DFT results

Within DFT (PBEsol), YScGaN3 (P3m1) (+2% uniaxial strain along [11-20]) is found to have a mean atomic volume of 11.7 Å^3/atom.

Ti3VCN3 (Amm2) was studied in SCAN, where its mean atomic volume equals 9.4 Å^3/atom.

Y3Ga2AlN6 (Cm) was studied in DFT (PBE), where its mean atomic volume equals 14.7 Å^3/atom.

Within MACE-MPA-0 (machine-learned potential), CaLa2HfZn4 (R-3m) (-1% uniaxial strain along [0001]) is found to have a mean atomic volume of 23.6 Å^3/atom.

Within MACE-MPA-0 (machine-learned potential), AgCuZn2 (P4/mmm) (+1.5% uniaxial strain along [110]) is found to have a mean atomic volume of 14.6 Å^3/atom.

CoCu3Al (P213) was studied in DFT (PBE), where its mean atomic volume equals 12.3 Å^3/atom.

wurtzite InN (P63mc) was studied in PBE+D3(BJ), where its mean atomic volume equals 15.6 Å^3/atom. As measured, it has a volume of 15.39 Å³/atom (diffraction).

Cu2ZnZrSe4 (I-42m) was studied in PET-MAD-S 1.6 (machine-learned potential), where its mean atomic volume equals 23.0 Å^3/atom.

Within DFT (PBE), PbAs2Sb2O9 (I4/mmm) (at 10 GPa) is found to have a mean atomic volume of 12.0 Å^3/atom.

Within PET-OMat-S (machine-learned potential), La2MnVO6 (R-3) is found to have a mean atomic volume of 12.8 Å^3/atom.

Within PBE+D3(BJ), InAlPSb (P3m1) is found to have a mean atomic volume of 27.4 Å^3/atom.

Within DFT (PBE), SiSn (Cm) is found to have a mean atomic volume of 27.8 Å^3/atom.

L1₁-ordered PtCu (at 6 GPa) was studied in PET-OMAD-S (machine-learned potential), where its mean atomic volume equals 13.0 Å^3/atom.

DyY (P-6m2) was studied in MACE-MPA-0 (machine-learned potential), where its mean atomic volume equals 32.1 Å^3/atom.

B5P3As2 (R3m) was studied in DFT (r2SCAN), where its mean atomic volume equals 12.5 Å^3/atom.

Ba2SnTiO6 (Amm2) was studied in PBEsol+U, where its mean atomic volume equals 13.6 Å^3/atom.

Within PET-OMat-S (machine-learned potential), Hg2SeTe (P3m1) is found to have a mean atomic volume of 33.9 Å^3/atom.

Within PBE+D3, Hg (P6/mmm) (+0.8% uniaxial strain along [0001]) is found to have a mean atomic volume of 28.6 Å^3/atom. As measured, unstrained Hg (P21/c) has a volume of 45.13 Å³/atom (diffraction).

Within DFT (PBEsol), Ti2Ag (I4/mmm) (at 3 GPa) is found to have a mean atomic volume of 16.2 Å^3/atom.

CsW2S6 (Fd-3m) was studied in DFT (PBEsol), where its mean atomic volume equals 27.0 Å^3/atom.

Within DFT (PBEsol), Li2PdC2 (P-3m1) is found to have a mean atomic volume of 12.9 Å^3/atom.

Within SevenNet-l3i5 (machine-learned potential), AgLaNCl (R3m) (+3% biaxial strain in the (0001) plane) is found to have a mean atomic volume of 21.6 Å^3/atom.

TlGaBi2 (P4/mmm) was studied in DFT (PBE), where its mean atomic volume equals 29.7 Å^3/atom.

Within RPBE, BaSnHfTiO6 (F-43m) is found to have a mean atomic volume of 13.9 Å^3/atom.